Calculated properties

orthorhombic NiAsTe [#31]
functional: hybrid DFT (HSE06)
B_0: 101 GPa

tetragonal AgGa2BiSe2 [#119]
functional: HLE17
density of electronic states g(E) within roughly 0.2 eV on either side of the Fermi level: 0.075 states/eV per atom

tetragonal KGaGeS4 [#82]
functional: DFT (r2SCAN)
remark: without LO-TO splitting
maximum zone-center phonon frequency (no LO-TO splitting): 392 cm-1

orthorhombic BaReN3 [#63], keeping the BaMnN3 lattice
functional: SevenNet-l3i5 (machine-learned potential)
lowest optical-branch frequency at the BZ center (negative for an imaginary mode): 59.70 cm-1

AuGeP [P3m1]
functional: hybrid DFT (HSE06)
computed energy gap: 0.00 eV

B1 SrO, under biaxial strain of +0.8% in the (001) plane
functional: DFT-LDA
lowest optical-branch frequency at the BZ center (negative for an imaginary mode): 199.6 cm-1
direction-averaged optical dielectric constant: 3.865
orientationally averaged refractive index in the long-wavelength limit: 1.966
signed birefringence (n_ε − n_ω): 0.002
experiment: unstrained SrO (Fm-3m): electronic permittivity 3.46, refractive index 1.871 (at 589 nm)

tetragonal Al4P3As [#121]
functional: DFT (PBEsol)
formation enthalpy: -0.54 eV atom⁻¹

tetragonal Na2MnSnS4 [#82], under biaxial strain of +3% in the (001) plane
functional: r2SCAN+rVV10
remark: doubtful: it relaxed to a cell whose proportions differ from the given one's by over 8%
maximum site-projected spin moment: 4.331 μ_B
E(ε) − E(0): 3.755 meV atom⁻¹
mean in-plane normal stress in the tension-positive convention: 0.934 GPa

CaC2-type BaO2
functional: DFT (r2SCAN)
remark: doubtful: two programs disagree under PBEsol
lattice parameter c: 6.858 Å
experiment: c = 6.841 Å (CaC2 type)

orthorhombic LaYPt2 [#38]
functional: DFT (r2SCAN)
a: 4.524 Å
lattice parameter b: 3.877 Å
lattice parameter c: 10.80 Å
mass per unit volume: 10.83 g/cm3
nearest-neighbor distance averaged over all atoms: 2.957 Å
shortest Y–X distance (X in the first shell): 2.996 Å

HfCuRhIn [F-43m]
functional: SG4
lowest optical-branch frequency at the BZ center (negative for an imaginary mode): 110.7 cm-1

ZnAl2Se2S2 [P2]
functional: MN15-L
m_h* (harmonic average over directions): 0.817 m₀

rhombohedral KZn2BSe3Cl2 [#155]
functional: r2SCAN+D3(BJ)-ATM
lowest optical-branch frequency at the BZ center (negative for an imaginary mode): -36.54 cm-1
direction-averaged optical dielectric constant: 4.177
orientationally averaged refractive index in the long-wavelength limit: 2.044
signed birefringence (n_ε − n_ω): -0.328

hexagonal Ca3ZnAl3Sn2 [#189]
functional: SevenNet-0 (machine-learned potential)
formation enthalpy: -0.44 eV atom⁻¹

tetragonal MgHgZn2S4 [#121]
functional: PET-OMat-S+D3(BJ) (machine-learned potential)
V/N: 21.6 A^3/atom

cubic Fe2AlSi [#225]
functional: AM05
density of electronic states g(E) within roughly 0.4 eV on either side of the Fermi level: 0.819 states/eV per atom

rhombohedral CdGeN2 [#160]
functional: rev-vdW-DF2
formation enthalpy: 0.20 eV atom⁻¹

orthorhombic NaBiHf2O6 [#44], uniaxial strain ∥ [001]: +2%
functional: HISS+SOC
lowest optical-branch frequency at the BZ center (negative for an imaginary mode): 53.85 cm-1

tetragonal Pt2AuCu [#123]
functional: r2SCAN+D3(BJ)
V/N: 14.6 A^3/atom

cubic NbCr3C4 [#221]
functional: SevenNet-0 (machine-learned potential)
Hill-averaged shear modulus G_H: 39.89 GPa
Hill Young's modulus E_H: 113.6 GPa
frequency of the highest optical mode at Γ in the computed cell: 484.1 cm-1
ν_VRH: 0.424
aggregate compressional wave velocity V_P: 6.800 km s⁻¹
aggregate shear-wave velocity V_S: 2.471 km s⁻¹

wurtzite InAs [P63mc]
functional: vdW-DF2
lowest optical-branch frequency at the BZ center (negative for an imaginary mode): 37.90 cm-1

tetragonal MgMnSn [#129]
functional: PBEsol+SOC
magnetic moment per atom: 1.13 μB per atom

trigonal Mg2Pd3Sb [#164], under biaxial strain of +1.2% in the (0001) plane
functional: r2SCAN+SOC
density of electronic states g(E) within roughly 0.2 eV on either side of the Fermi level: 0.333 states/eV per atom
mean in-plane normal stress in the tension-positive convention: 2.481 GPa

monoclinic Rb2NaInCl4 [#10], keeping the Rb2NaInBr4 lattice
functional: DFT (PBEsol)
lowest optical-branch frequency at the BZ center (negative for an imaginary mode): -44.04 cm-1
direction-averaged optical dielectric constant: 2.784
orientationally averaged refractive index in the long-wavelength limit: 1.669